DFT results

Calculations on L12 ZrRh₃ with revTPSS yield a lattice constant a of 3.911 Å. Experimentally, it has a = 3.887 Å (Cu3Au-type, rhodium-rich limit of homogeneity range). With AM05, we obtain for cubic rubidium calcium trifluoride a lattice constant a of 4.471 Å. Experimentally, RbCaF3 (Pm-3m) has a = 4.45 Å (cubic perovskite). With r2SCAN+D4, we obtain for CoTa2O6 [P42/mnm] a lattice constant a of 4.738 Å and a lattice constant c of 9.110 Å. In the lab, CoTa2O6 (P42/mnm) shows a = 4.736, c = 9.171 Å (powder, neutron diffraction). Calculations on erlichmanite (osmium(IV) sulfide) with PBE+D3 yield a lattice constant a of 5.615 Å. When it is measured, a = 5.619 Å (cubic). Calculations on orthorhombic bismuth orthotantalate with HSEsol yield a lattice constant a of 5.604 Å, a lattice constant b of 11.702 Å and a lattice constant c of 4.942 Å. In the lab, it shows a = 5.638, b = 11.773, c = 4.961 Å (diffraction, on the paper's own axes). With rev-vdW-DF2, we obtain for Sc₅Ge₃ [#193] a lattice constant a of 7.912 Å and a lattice constant c of 5.857 Å. Experiment gives Sc5Ge3 (P63/mcm) a = 7.94, c = 5.88 Å (hexagonal). With HSEsol, we obtain for tiemannite (mercury(II) selenide) a lattice constant a of 6.103 Å. Experimentally, it has a = 6.08 Å (zincblende). Calculations on Bi₂Fe₄O₉ [#55] with r2SCANh yield a lattice constant a of 8.021 Å, a lattice constant b of 8.420 Å and a lattice constant c of 5.997 Å. As measured, it has a = 7.905, b = 8.428, c = 6.005 Å (diffraction, on the paper's own axes).